Calculated properties

Task: estimate the DFT (PBEsol) result for orthorhombic MoCo₂B₄ [Immm].
Answer: volume 8.0 Å³ per atom
As measured, MoCo2B4 (Immm) has a volume of 8.34 Å³/atom (diffraction).

Task: estimate the r²SCAN+SOC result for rhombohedral W₄Mo₃ [R3̄m].
Answer: density of states within about 0.2 eV of the Fermi level 0.448 states/eV per atom

Task: estimate the DFT (r2SCAN) result for beta-UCdO₄ (under uniaxial strain of +1.6% in the [001] direction).
Answer: volume 14.3 Å³ per atom
Experimentally, unstrained UCdO4 (Cmmm) has a volume of 14.09 Å³/atom (diffraction).

Q: What does DFT (r2SCAN) give for orthorhombic BaCaPb₄ [Pnma]?
A: The volume is 33.9 Å³ per atom.

Q: What does r²SCAN+SOC give for Ca2MnS3 [P-3m1] (on the lattice of Ca2MgS3)?
A: The net magnetic moment is 0.83 μB per atom.

Q: What does GFN1-xTB (tight binding) give for cubic Rh₇Si [Fm3̄m]?
A: The lowest optical phonon at the zone centre (negative if imaginary) is 85.64 cm⁻¹.

Q: What does DFT (r2SCAN) give for orthorhombic Mg₂AgF₅ [Cmcm] (biaxial ε∥ = +1%, (001) plane)?
A: The volume is 12.5 Å³ per atom.

Task: estimate the DFT (PBEsol) result for tetragonal Ta₇VAu₄ [I4mm].
Answer: volume 17.0 Å³ per atom

Task: estimate the PET-OMat-S (machine-learned potential) result for tetragonal ScTi₄Ga₅ [P4/mmm].
Answer: volume 16.3 Å³ per atom

Task: estimate the hybrid DFT (HSE06) result for monoclinic BiTeSe₃ [P2₁/m] (pressurized to 1 GPa).
Answer: density of states within about 0.2 eV of the Fermi level 0.244 states/eV per atom

Q: What does r²SCAN+D3(BJ) give for monoclinic RuO₄ [C2/c] (under uniaxial strain of -1.5% in the [100] direction)?
A: The onset of strong absorption (10 per μm) is 2.788 eV, the reflectance at 589 nm is 23.46 %, the refractive index at 589 nm is 2.878, the extinction coefficient at 589 nm is 0.000, the refractive index at 193 nm is 1.754 and the extinction coefficient at 193 nm is 1.487.

Task: estimate the WC result for FeCoPtNi [P2/m].
Answer: net magnetic moment 1.35 μB per atom
Experimentally, FeCoPtNi (alloy, Fm-3m) has a saturation moment per atom of 1.452 μB (50 K, isothermal magnetization).

Q: What does DFT (r2SCAN) give for tetragonal Y₂Pt₂O₅ [P4₂/m]?
A: The elastic constant C33 is 326.4 GPa, the elastic constant C44 is 36.79 GPa, the Poisson's ratio (Hill average) is 0.358, the longitudinal speed of sound in a polycrystal is 4.927 km/s, the transverse speed of sound in a polycrystal is 2.320 km/s and the elastic Debye temperature is 333.8 K.

Task: estimate the DFT (r2SCAN) result for an isolated sheet of In₃GaTe₄ (-1.5% uniaxial strain along the shortest lattice vector).
Answer: transverse strain in the plane 0.369 %

Q: What does DFT (r2SCAN) give for rhombohedral In₂Ga₃P₄Sb [R3m] (under uniaxial strain of -3% in the [112̄0] direction)?
A: The volume is 23.7 Å³ per atom.

Q: What does DFT (LDA) give for Hf2TiNiSi4 [Pmm2]?
A: The density of states within about 0.2 eV of the Fermi level is 0.471 states/eV per atom.